{"compound": "K2Cd2OTe2", "space_group": "I4/mmm, no. 139", "method": "GGA-PBEsol", "bulk modulus B [GPa]": 34}
{"compound": "Mn4CoGe", "space_group": "P4_2/mmc, no. 131", "method": "r²SCAN", "bulk modulus B [GPa]": 101}
{"compound": "Mn2WO6", "space_group": "P321", "method": "r2SCAN+U", "bulk modulus B [GPa]": 153}
{"compound": "Mn3Co", "space_group": "P42/mnm", "method": "r²SCAN", "bulk modulus B [GPa]": 108}
{"compound": "orthorhombic-I zirconium dioxide", "experiment": "bulk modulus 290 GPa (OI)", "method": "GGA-PBEsol", "bulk modulus B [GPa]": 220}
{"compound": "lead bismuth oxybromide", "space_group": "I4mm, no. 107", "experiment": "PbBiO2Br (tetragonal Sillen X, I4/mmm): bulk modulus 53 GPa (powder, 300 K, high-pressure synchrotron XRD)", "method": "r2SCAN+rVV10", "bulk modulus B [GPa]": 56}
{"compound": "CdSnGeSb2", "space_group": "Imma", "method": "r2SCAN+rVV10", "bulk modulus B [GPa]": 47}
{"compound": "Bi2Fe4O9", "space_group": "Pbam", "experiment": "bulk modulus 74 GPa (X-ray diffraction in a diamond anvil cell)", "method": "r²SCAN", "bulk modulus B [GPa]": 89}